Calculated properties

Ta$_{8}$Ru$_{3}$In (P4/mmm) by HSE06 => cell volume per atom 17 Å^3/atom
L12 Fe$_{3}$Al (Pm-3m) by EAM (force field) => cell volume per atom 13 Å^3/atom
Cd3Zn4SSe6 (Cm), -0.75% uniaxial strain along [010] by Stillinger-Weber (force field) => cell volume per atom 24 Å^3/atom
Ta$_{3}$V$_{4}$ (I4/mmm) by HSE06 => cell volume per atom 15 Å^3/atom
Pd$_{6}$InSb (P4/mmm) by N12 => cell volume per atom 16 Å^3/atom
Cd2STe (R3m), R3m order with 38% unlike pairs by PBEsol => cell volume per atom 29 Å^3/atom
L12 Pt$_{3}$In, +0.8% uniaxial deformation along [110] by PBEsol => cell volume per atom 16 Å^3/atom; vs experiment: unstrained Pt3In (Pm-3m): volume 15.86 Å³/atom (diffraction)
LiAgSr2Te2F2 (P-4m2) by PET-MAD-S 1.6 (machine-learned potential) => cell volume per atom 23 Å^3/atom
Rh (Fm-3m), +2% biaxial strain in the (110) plane by SevenNet-0 (machine-learned potential) => cell volume per atom 15 Å^3/atom; vs experiment: unstrained Rh (Fm-3m): volume 13.75 Å³/atom (diffraction)
Kr (Fm-3m), pressurized to 1.5 GPa by CHGNet 0.3.0+D3(BJ) (machine-learned potential) => cell volume per atom 32 Å^3/atom
BaCu$_{2}$Se$_{4}$ (I4$_{1}$/a) by MACE-MPA-0 (machine-learned potential) => cell volume per atom 27 Å^3/atom
FeCuSn (Cmcm) by r2SCAN => cell volume per atom 15 Å^3/atom
K2NiF4-type Sr$_{2}$CrO$_{4}$, spiral order, spins rotating in 120° steps by r2SCAN => cell volume per atom 13 Å^3/atom; vs experiment: Sr2CrO4 (Pna21): volume 14.80 Å³/atom (diffraction)
Y$_{2}$FeC (Immm), +0.5% equibiaxial strain in (001) by SOGGA => cell volume per atom 20 Å^3/atom
Sr$_{2}$Cu$_{3}$O$_{5}$ (Immm) by PBEsol => cell volume per atom 12 Å^3/atom
Co$_{5}$CuAl$_{4}$ (P4/mmm), pressurized to 5 GPa by vdW-DF2 (remark: doubtful) => cell volume per atom 12 Å^3/atom
CdSb$_{2}$ (P-3m1) by TM => cell volume per atom 27 Å^3/atom
Mo$_{2}$Pt$_{3}$ (P3m1), pressurized to 12 GPa by PBEsol => cell volume per atom 15 Å^3/atom
NiRuCu$_{6}$ (P4/mmm) by PET-OMat-S (machine-learned potential) => cell volume per atom 12 Å^3/atom
In4GeBi2Te (I-42m) by HSE06 => cell volume per atom 36 Å^3/atom
Hf$_{3}$GaC (Cmcm) by PBEsol => cell volume per atom 17 Å^3/atom
IrCu4Al5 (P4/mmm) by r2SCAN => cell volume per atom 13 Å^3/atom
Pb2STe (Pmc21) by vdW-DF3-opt2 (remark: doubtful: it relaxed to a cell whose proportions differ from the given one's by over 8%) => cell volume per atom 37 Å^3/atom
GaI$_{2}$ (Cm) by optB88-vdW => cell volume per atom 42 Å^3/atom; vs experiment: GaI2 (R3c): volume 39.97 Å³/atom (diffraction)